First-principles data

PET-OMat-S (machine-learned potential) run on Pd3Ni7 [C2/m, No. 12] finished: V/N = 12.2 Å^3/atom
DFT-r2SCAN run on Fe2CoPdNi2 [C2/m] finished: V/N = 12.0 Å^3/atom
DFT-PBEsol run on Ba2HfSe4 [I4/mmm, No. 139] finished: V/N = 30.1 Å^3/atom
DFT-r2SCAN run on Ba2C2Br [C2/c, No. 15] finished: V/N = 28.1 Å^3/atom
DFT-PBEsol run on K2AgCoH6 [P-3m1, No. 164] finished: V/N = 13.6 Å^3/atom
DFT-r2SCAN run on TiVO4 [C2221, No. 20] finished: V/N = 11.2 Å^3/atom
MACE-MPA-0+D3(BJ) (machine-learned potential) run on chalcopyrite AgAlSe2 [I-42d, No. 122] finished: V/N = 24.3 Å^3/atom; vs experiment: volume = 23.83 Å³/atom (diffraction)
DFT (LDA) run on HfSe2 [R-3m, No. 166] finished: V/N = 24.2 Å^3/atom